Computed values

Ag3Bi5Br12 [R3] was studied in DFT (r2SCAN), where its magnetic moment equals 0.00 μB/atom.
rhombohedral SrLaCu2O6 [R32, no. 155] was studied in a learned potential, on a structure that the potential relaxed and DFT didn't, where its volume by a learned potential, on a structure that it relaxed and DFT didn't equals 11.13 Å³ per atom, its formation energy by a learned potential, on a structure that it relaxed and DFT didn't equals -1.870 eV per atom and its energy above rivals by a learned potential, on a structure that it relaxed and DFT didn't equals 98 meV per atom.
Within HSE06+D3, monoclinic Pb2(BF4)F3 [Cm, no. 8] is found to have a magnetic moment of 0.00 μB/atom.
Within DFT (r2SCAN), rhombohedral Ba2BiInO6 [R-3, no. 148] is found to have a density of 7.61 g/cm³, an energy above competing phases of -34 meV/atom and a cohesive energy of 4.72 eV/atom.
Within DFT (r2SCAN), the (0001) surface of Mo2CBi2 [P63/mmc] is found to have a surface energy of 0.05 J/m2.
MoS2 doped to 10^20.5 cm⁻³ with niobium and grown at 400 °C with the anion chemical potential a fraction 0.3 of the way from the anion-poor to the anion-rich limit was studied in our DFT code (r2SCAN), where its log10 of the holes per cm³ equals 20.50 and its supersaturation equals 0.333 eV.
GaAs doped to 10^19.3 cm⁻³ with zinc and grown at 1000 °C with the anion chemical potential a fraction 0.68 of the way from the anion-poor to the anion-rich limit was studied in our DFT code (r2SCAN), where its log10 of the holes per cm³ equals 19.30, its log10 of the compensating charge per cm³ equals 15.35, its log10 of the solubility per cm³ equals 20.82 and its supersaturation equals -0.910 eV.
rhombohedral Ba2OTe [R-3m, no. 166] was studied in r2SCAN+rVV10, where its density equals 5.72 g/cm³, its energy above competing phases equals 264 meV/atom and its cohesive energy equals 4.69 eV/atom.
antiperovskite Sc3InN [Pm-3m, no. 221] was studied in r2SCAN+rVV10, where its magnetic moment equals 0.00 μB/atom.
Within DFT (r2SCAN), a (10-10)-oriented hexagonal CaAcNi4 surface [P63mc, no. 186] (no spin) is found to have a surface energy of 0.84 J/m2.
Within DFT (r2SCAN), orthorhombic NdNiGa2 [Cmmm, no. 65] is found to have a formation energy of -0.69 eV/atom.
When ReO3 (Pm-3m) is measured, the work function is 6.75 eV (polycrystalline thin film). Within DFT (r2SCAN), a (100)-oriented cubic ReO3 surface is found to have a work function of 5.91 eV.
Within r2SCAN+rVV10, orthorhombic Th2Si3Te [Ama2, no. 40] is found to have a volume of 24.5 Å³/atom.
the Si–Si pair in GaN was studied in VASP (PBE+U), where its level above the valence edge equals 1.107 eV, its barrier to hole capture equals 0.576 eV, its log10 of the hole capture coefficient equals -12.2 cm³/s and its luminescence energy equals 1.88 eV.
In experiments on LiNbO3 (R-3), the volume is 11.26 Å³/atom (diffraction). In experiments on LiNbO3 (hexagonal, R3c), the formation enthalpy is -1365.2 kJ/mol, or -2.8299 eV/atom (298 K). ilmenite-type LiNbO3 [R-3] was studied in the learned potential PET-MAD, at its own relaxed structure and not DFT's, where its volume in a learned potential, at its own relaxed structure equals 11.07 Å³ per atom, its formation energy in a learned potential, at its own relaxed structures equals -2.768 eV per atom and its energy above rivals in a learned potential, at its own relaxed structures equals 35 meV per atom.
Within a learned potential, on a structure that the potential relaxed and DFT didn't, HgHf2TiS6 [P-62m] is found to have a volume by a learned potential, on a structure that it relaxed and DFT didn't of 24.66 Å³ per atom, a formation energy by a learned potential, on a structure that it relaxed and DFT didn't of -1.429 eV per atom and an energy above rivals by a learned potential, on a structure that it relaxed and DFT didn't of 75 meV per atom.
triclinic Hf2Br6Cl [P-1, no. 2] was studied in hybrid DFT (HSE06), where its calculated band gap equals 1.20 eV.
InAs with 47% GaAs, doped with 10^18.1 cm⁻³ Mg, grown at 600 °C with anion share 0.55 was studied in our DFT code (r2SCAN) (remark: an upper limit), where its log10 of the compensating charge per cm³ equals 12.
monoclinic PdP2 [C2/c, no. 15] was studied in DFT (r2SCAN), where its volume equals 16.9 Å³/atom.
rhombohedral TlCd8Rh15O32 [R-3m, no. 166] was studied in hybrid DFT (HSE06), where its calculated band gap with spin-orbit coupling equals 2.23 eV.
Within VASP (PBEsol), AlAs–39% GaAs solid solution with 10^18.5 cm⁻³ Be doping, grown at 800 °C (anion share 0.5) is found to have a log10 of the holes per cm³ of 18.34, a log10 of the solubility per cm³ of 20.16 and a supersaturation of -0.639 eV.
tetragonal AcPt2Pb2 [I4/mmm, no. 139] was studied in DFT (PBE), where its density equals 13.16 g/cm³, its energy above competing phases equals 39 meV/atom, its cohesive energy equals 4.69 eV/atom and its states at Fermi level equals 0.60 per eV per atom.
a (0001)-oriented rhombohedral Ti2Mo5S13 surface [R3, no. 146] was studied in RPBE (remark: relaxed again to a c axis 12% longer than its try's), where its adsorption energy of H by RPBE equals -0.34 eV, its adsorption energy of S by RPBE equals -1.68 eV and its adsorption energy of H less that of S by RPBE equals 1.34 eV.
cubic Y6Th2N7 [Fm-3m, no. 225] was studied in r2SCAN+rVV10, where its formation energy equals -1.82 eV/atom.
a (001)-oriented monoclinic MgIn2O2Cl4 surface [C2/m, no. 12] (against: CdTe) was studied in band alignment (HSE06, as a correction to r2SCAN+rVV10), where its barrier for electrons from CdTe by HSE06 equals -0.11 eV, its barrier for holes from CdTe by HSE06 equals 3.2 eV and its limiting barrier from CdTe by HSE06 equals -0.11 eV.
a (100)-oriented monoclinic Ca4Cu2ZnSi3 surface [P21/m, no. 11] was studied in DFT (r2SCAN), where its work function equals 2.39 eV.
Within VASP (PBEsol), Si, doped with 10^18.7 cm⁻³ Ga, grown at 900 °C is found to have a log10 of the holes per cm³ of 18.70, a log10 of the solubility per cm³ of 19.88 and a supersaturation of -0.310 eV.
rhombohedral HgMo6S8 [R-3, no. 148] was studied in DFT (r2SCAN), where its density equals 6.11 g/cm³, its energy above competing phases equals 37 meV/atom, its cohesive energy equals 4.60 eV/atom and its states at Fermi level equals 0.55 per eV per atom.
Tl2ThF6 [P-62m] was studied in DFT (r2SCAN), where its volume equals 17.4 Å³/atom.
rhombohedral NaLi4Cl5 [R-3m, no. 166] was studied in DD-RSH-CAM, where its calculated band gap equals 9.33 eV.
rhombohedral BaCu2AsF [R-3m, no. 166] was studied in hybrid DFT (HSE06), where its formation energy equals -1.51 eV/atom.
rhombohedral Mg2Zr5C3N3 [R3m, no. 160] was studied in DFT (r2SCAN), where its density equals 5.59 g/cm³, its cohesive energy equals 6.56 eV/atom and its states at Fermi level equals 0.183 per eV per atom.